DFT results

MACE-MPA-0 (machine-learned potential) run on MgLu2In (Fm-3m, no. 225) finished: atomic volume = 25.3 Å^3/atom
DFT-PBEsol run on kyanite (Al2SiO5) finished: atomic volume = 9.2 Å^3/atom [measured: volume = 9.14 Å³/atom (diffraction)]
r2SCAN+rVV10 run on orthorhombic platinum silicide (Pnma, no. 62) finished: atomic volume = 15.0 Å^3/atom [measured: volume = 14.79 Å³/atom (diffraction)]
DFT-PBE run on MoNiB (Pnma, no. 62) finished: atomic volume = 10.3 Å^3/atom
DFT-r2SCAN run on HgIn (R-3m, no. 166), -2.4% biaxial strain parallel to (0001) (remark: doubtful: the k-mesh, or the interpolation on it, may be too coarse) finished: atomic volume = 24.9 Å^3/atom [measured: unstrained HgIn (R-3m): volume = 24.25 Å³/atom (diffraction)]
DFT-PBE run on CrTiZrN3 (Imm2, no. 44), +0.5% biaxial strain parallel to (001) finished: atomic volume = 10.4 Å^3/atom
PET-OMat-S (machine-learned potential) run on InGa2P3 (P3m1, no. 156) finished: atomic volume = 22.7 Å^3/atom
DFT-PBE run on FeCu3 (P4/mmm, no. 123) finished: atomic volume = 11.9 Å^3/atom
DFT-PBE run on B31 nickel monosilicide, -3% biaxial strain parallel to (001) finished: atomic volume = 11.9 Å^3/atom [measured: unstrained NiSi (Pnma): volume = 12.15 Å³/atom (diffraction)]
PET-OMAD-S (machine-learned potential) run on ordered In0.5Ga0.25Al0.25N (P3m1, no. 156), P3m1 ordered phase, 10% dissimilar pairs finished: atomic volume = 13.2 Å^3/atom
PET-OMAD-S (machine-learned potential) run on ordered Sn0.5Si0.5C (P-4m2, no. 115) finished: atomic volume = 12.9 Å^3/atom
PET-MAD-S 1.6 (machine-learned potential) run on YInGa2N4 (Pmmm) finished: atomic volume = 11.7 Å^3/atom
PET-MAD-S 1.6+D3(BJ) (machine-learned potential) run on platinum disulfide (P-3m1, no. 164), +0.8% biaxial strain parallel to (0001) (remark: doubtful: it relaxed to a cell whose proportions differ from the given one's by over 8%) finished: atomic volume = 18.6 Å^3/atom [measured: unstrained PtS2 (P-3m1): volume = 18.26 Å³/atom (diffraction)]
DFT-PBE run on YGa2 (P6/mmm, no. 191) finished: atomic volume = 21.2 Å^3/atom [measured: volume = 21.05 Å³/atom (diffraction)]
PBE+D3(BJ) run on Mo2Se3Te (P3m1), +0.8% biaxial strain in the (0001) plane finished: atomic volume = 21.0 Å^3/atom
DFT-PBE run on InF3 (Pm-3m) finished: atomic volume = 18.3 Å^3/atom [measured: InF3 (R-3c): volume = 15.19 Å³/atom (diffraction)]
PET-OMAD-S (machine-learned potential) run on TaNb3 (Fm-3m), -1% biaxial strain in the (001) plane finished: atomic volume = 17.5 Å^3/atom
DFT-PBEsol run on ordered Hf0.25Ti0.75O2 (C2/m, no. 12), -2% biaxial strain parallel to (100) finished: atomic volume = 10.7 Å^3/atom
vdW-DF-C09 run on LiH2N (I-4, no. 82) finished: atomic volume = 7.8 Å^3/atom [measured: volume = 8.13 Å³/atom (diffraction)]
SCAN run on rock-salt lanthanum nitride finished: atomic volume = 18.5 Å^3/atom [measured: volume = 18.62 Å³/atom (diffraction)]
AM05 run on Ag6CSe (P-6m2, no. 187) finished: atomic volume = 17.1 Å^3/atom
DFT-PBEsol run on ordered Sn0.5Ge0.5S (P4/mmm, no. 123) finished: atomic volume = 21.5 Å^3/atom
DFT-PBE run on ordered CdSe0.5Te0.5 (P3m1, no. 156) finished: atomic volume = 33.1 Å^3/atom
PET-OMat-S (machine-learned potential) run on Ag2In3 (C2/m), at 0.5 GPa (remark: doubtful: it relaxed to a cell whose proportions differ from the given one's by over 8%) finished: atomic volume = 22.7 Å^3/atom
rev-vdW-DF2 run on bismuth triiodide (P-31m, no. 162) finished: atomic volume = 44.0 Å^3/atom [measured: BiI3 (R-3): volume = 42.23 Å³/atom (diffraction)]
MACE-MPA-0 (machine-learned potential) run on ScAlNb2O8 (Cm, no. 8) finished: atomic volume = 13.3 Å^3/atom
DFT-PBE run on Ga2Al3P3As2 (R3m), +0.75% uniaxial strain along [0001] finished: atomic volume = 22.0 Å^3/atom
r2SCAN+rVV10 run on PdFe2Co (P3m1, no. 156) finished: atomic volume = 12.6 Å^3/atom
DFT-r2SCAN run on Ta3Al5 (P4/mmm) finished: atomic volume = 16.1 Å^3/atom
DFT-PBE run on gallium phosphide (R-3m, no. 166), -0.8% biaxial strain parallel to (10-10) finished: atomic volume = 20.7 Å^3/atom [measured: unstrained GaP (F-43m): volume = 20.24 Å³/atom (diffraction)]
PET-OMat-S (machine-learned potential) run on Li4Ru3NiO8 (R-3m, no. 166) finished: atomic volume = 9.3 Å^3/atom
DFT-PBE run on IrCo2Ag (P3m1, no. 156) finished: atomic volume = 13.7 Å^3/atom